DFT results

GeSi$_{5}$N$_{8}$ (Pm, no. 6), (001)-plane biaxial strain: +0.75%; MACE-MPA-0+D3(BJ) (machine-learned potential); mean atomic volume 10.8 Å^3/atom
wurtzite aluminum phosphide (P6$_{3}$mc, no. 186), fixed GaP cell; GGA-PBEsol; average distance from each atom to its closest neighbor 2.351 Å; Al-site bond length averaged over the 4 nearest neighbours 2.354 Å
BaPb (Cmcm), -1.6% biaxial strain in the (001) plane; GGA-PBE; calculated energy gap 0.00 eV
BaHgO$_{2}$ (R$\bar{3}$m, no. 166), uniaxial [1$\bar{1}$00] strain of +0.8%; GGA-PBE; a-axis length 4.228 Å; c-axis length 19.59 Å; calculated density 6.112 g/cm3; average distance from each atom to its closest neighbor 2.184 Å; minimum first-shell coordination distance d$_{min}$ of Hg 1.998 Å; distance from mercury to the furthest atom in its first coordination sphere 1.998 Å [expt.: unstrained BaHgO2 (R-3m): a = 4.099, c = 19.355 Å (powder, diffraction)]
ZnBC (P$\bar{6}$m2, no. 187); MACE-MPA-0 (machine-learned potential); E$_{form}$ 0.22 eV per atom
Y$_{2}$ScInN$_{4}$ (R3m, no. 160); GGA-PBEsol; Debye temperature (elastic) 583.9 K
Pb$_{2}$InTaO$_{6}$ (lead indium tantalate) (Pmm2, no. 25); GGA-PBE; electron band mass 0.38 mₑ
ZrTiN$_{2}$ (P4/mmm, no. 123); RPBE; E$_{form}$ -1.71 eV per atom